Computed values

r2SCAN gives C49-titanium disilicide a density of 4.07 g/cm³, a cohesive energy of 5.22 eV/atom and a states at Fermi level of 0.24 per eV per atom. In the lab, it shows a density of 3.9 g/cm³ (C49). HSE06+D3 gives BeSiAsI (P-3m1, no. 164) a formation energy of -0.04 eV per atom. r2SCAN gives the (0001) LaCuSi surface (P6_3/mmc, no. 194) a work function of 1.75 eV. DD-r²SCANH with spin-orbit coupling gives CsBr2F (P-6m2) an excess of the least direct gap over the band gap by DD-r2SCANH of 0.00 eV. r2SCAN predicts that gamma-lithium metaborate has a volume of 7.1 Å³ per atom. Experimentally, LiBO2 (P21/c) has a volume of 9.26 Å³/atom (diffraction). an optimally tuned hybrid with spin-orbit coupling predicts that Sr2La3H13 (C2, no. 5) has a calculated band gap of 3.05 eV. r2SCAN gives copper tantalum telluride (Cu3TaTe4) (P-43m, no. 215) a density of 6.91 g/cm³, an energy above competing phases of -91 meV/atom and a cohesive energy of 3.92 eV/atom. PBE gives RaIr2 (P6/mmm, no. 191) a net magnetic moment of 0.00 μB per atom. r2SCAN predicts that K2PtH4 (P4_2/mnm, no. 136) has a density of 3.65 g/cm³, an energy above competing phases of -37 meV/atom and a cohesive energy of 2.88 eV/atom. VASP (PBEsol with hybrid band edges) predicts that SnS (dopant: Na, doping density: 10^20.2/cm³, growth: 700 °C at anion share 1) (remark: in holes, at the solubility limit) has a log10 of the doping limit per cm³ of 20.55. r²SCAN+D4 gives mercuric chloride (HgCl2) (C2/m, no. 12) a volume of 28.5 Å³ per atom. In experiments on HgCl2 (Pnma), the volume is 27.37 Å³/atom (diffraction). PET-OMat, on slabs that it relaxed and DFT didn't gives scheelite-type YAsO4 (I41/a) a mean surface energy of the equilibrium shape, from slabs that a learned potential alone relaxed of 0.90 J/m², a share of the equilibrium shape on its main form of face, from slabs that a learned potential alone relaxed of 34 %, a flatness of the equilibrium shape, from slabs that a learned potential alone relaxed of 1.4, an elongation of the equilibrium shape, from slabs that a learned potential alone relaxed of 1 and a sphericity of the equilibrium shape, from slabs that a learned potential alone relaxed of 0.92. r2SCAN gives magnesium orthovanadate (Mg3V2O8) (R-3m, no. 166) a net magnetic moment of 0.00 μB per atom. r2SCAN predicts that Zr6Au2O (Fm-3m, no. 225) (remark: the magnetic order is undecided) has a largest atomic moment of 0.12 μB, a magnetisation of 0.13 T, a size of the spin polarisation at Fermi level of 9 % and a lead of parallel spins over the best other order of 3 meV per magnetic atom. vdW-DF-cx gives iodine pentafluoride (IF5) (Cm, no. 8) a density of 3.51 g/cm³ and an energy above competing phases of 14 meV/atom. Experimentally, IF5 (C2/c) has a density of 3.75 g/cm³ (273 K). r²SCAN+rVV10 predicts that Lu2CdSe4 (P2/c, no. 13) has a calculated band gap of 2.14 eV. RPBE gives sodium orthovanadate (Na3VO4) (Pnma, no. 62) (compare: structure) a volume in RPBE of 16.73 Å³ per atom and a formation energy in RPBE of -2.084 eV per atom. In the lab, Na3VO4 (phase not stated) shows a formation enthalpy of -1756 kJ/mol, or -2.275 eV/atom (hexagonal). VASP (PBEsol with hybrid band edges) predicts that ZnSe (dopant: Li, doping density: 10^15.87/cm³, growth: 1000 °C at anion share 1) has a log10 of the holes per cm³ of 15.86, a log10 of the solubility per cm³ of 20.82 and a supersaturation of -1.31 eV. r2SCAN predicts that ThRhSi3 (I4mm, no. 107) has a net magnetic moment of 0.00 μB per atom. r2SCAN gives Ba2AgGe (Amm2) a volume of 34.9 Å³ per atom. r2SCAN gives GdPdTl (P-62m, no. 189) a formation energy of -0.69 eV per atom. r²SCAN+rVV10 predicts that Cs2Pd4In3 (P-3m1, no. 164) has a volume of 30.2 Å³ per atom. r2SCAN predicts that LuYAl2O6 (Pmn2_1, no. 31) has a hole self-trapping energy of 0.51 eV and a depth of the self-trapped hole's level of 1.80 eV. r²SCAN+rVV10 gives the (0001) surface of Li4TeI2 (P-3m1) an ionization potential of 6.33 eV.